- Ti2VW3 in P4/mmm: DFT (PBEsol) incompressibility 219 GPa
- tetragonal BMo: mBEEF cell volume per atom 10 Å3/atom [measured: volume 10.23 Å³/atom (diffraction)]
- ordered In₀.₅Al₀.₅BN₂ in P3m1, #156: r2SCAN meta-GGA optical absorption threshold at 10 per micron 3.631 eV, reflectance R at λ = 589 nm 17.01 %, optical constant n at 589 nm 2.400, absorption index k at 589 nm 0.094, optical constant n at 193 nm 2.503, absorption index k at 193 nm 0.693
- Cu2Se in P-3m1: optPBE-vdW (remark: doubtful) average vF 4.580 10⁵ m/s
- CH4N2Se in P4/nmm: evGW0@r2SCAN theoretical bandgap 6.8 eV
- FNSiSnSr₆ in F4̄3m, #216: DFT (PBEsol) incompressibility 42 GPa
- C₆H₁₀O₆ in C2, #5, at 6 GPa: rVV10 cell volume per atom 7 Å3/atom
- Ba₂NiO₆U in Fm3̄m, #225: HSE06 hybrid DFT (remark: doubtful) direction-averaged hole mass mh (harmonic mean) 1.176 m_0
- MgZn3Se4 in P-4m2: SCAN+rVV10 electron effective mass m* 0.14 m_0
- Cu₅TaTi₄ in P4/mmm, #123: DFT (PBEsol) N(E) within ~0.2 eV of EF 1.116 states/eV per atom
- InGa5B2P8 in R3m: r2SCAN meta-GGA theoretical bandgap 0.2 eV
- NSc₂Sn in P6₃/mmc, #194: PET-MAD-S 1.6 (machine-learned potential) cell volume per atom 17 Å3/atom
- CdMnS₂ in Cm, #8: r2SCAN meta-GGA mass density 4.088 g/cm³, average nearest-neighbor distance 2.444 angstrom, cell length a 6.980 angstrom, unit-cell edge length b 4.067 angstrom, lattice parameter c 7.016 angstrom, conventional unit cell angle β 109.3 degrees
- AgIn₂Sc in Fm3̄m, #225: DFT-LDA longitudinal wave speed cL in a polycrystal 3.671 km s⁻¹, isotropic aggregate VS 1.582 km s⁻¹, elastic Debye temperature θD 196.9 K
- mitrofanovite Pt₃Te₄, at 1 GPa: SOGGA cell volume per atom 22 Å3/atom [measured: Pt3Te4 (R-3m) at ambient pressure: volume 23.21 Å³/atom (diffraction)]
- Lu₃N₅O₂Ta₂ in I4/mmm, #139: r2SCAN meta-GGA direction-averaged hole mass mh (harmonic mean) 0.859 m_0
- NbSSe₅Ti₂ in P3m1, #156, +3% biaxial strain in the (0001) plane: HSEsol N(E) within ~0.2 eV of EF 0.312 states/eV per atom
- BrLiO₂ in P4₂/ncm, #138, +2.4% biaxial strain in the (001) plane, other dimensions held: SCAN theoretical Eg (direct) 2.052 eV
- BiCuInNi₃ in P6̄m2, #187: PET-OMat-S (machine-learned potential) (remark: without LO-TO splitting) highest phonon wavenumber at q = 0 (without LO–TO splitting) 204 1/cm
- tetragonal bilayer Ruddlesden–Popper La₃Ni₂O₇: optB88-vdW N(E) within ~0.4 eV of EF 0.237 states/eV per atom, spin polarisation near the Fermi level -16.05 %, max. atomic spin moment ms 0.269 μB [measured: La3Ni2O7 (Cmcm): ordered moment 0.66 μB (powder, for Ni, 4 K, muon spin rotation)]
- Co3Ni4 in I4/mmm, +1.6% uniaxial strain along [001]: DFT (PBEsol) cell length a 2.425 angstrom, lattice parameter c 24.77 angstrom, mass density 9.386 g/cm³, average nearest-neighbor distance 2.425 angstrom, distance from cobalt to the closest atom in its first coordination shell 2.425 angstrom, maximum first-shell Co–neighbour separation r_max 2.459 angstrom
- Cd2WMoN4 in P-6m2, on the lattice of Zn2WMoN4: AM05 (remark: doubtful: the gap is so narrow that the bands may be crossed or inverted) theoretical bandgap 0.1 eV
- Ga₂Mg₃O₆ in R3m, #160, on the lattice of Mg3In2O6: HSE06 hybrid DFT theoretical bandgap 3.0 eV
- Ti3Sn in Pm-3m, +1.2% biaxial strain in the (110) plane: MS-B86bl cell volume per atom 18 Å3/atom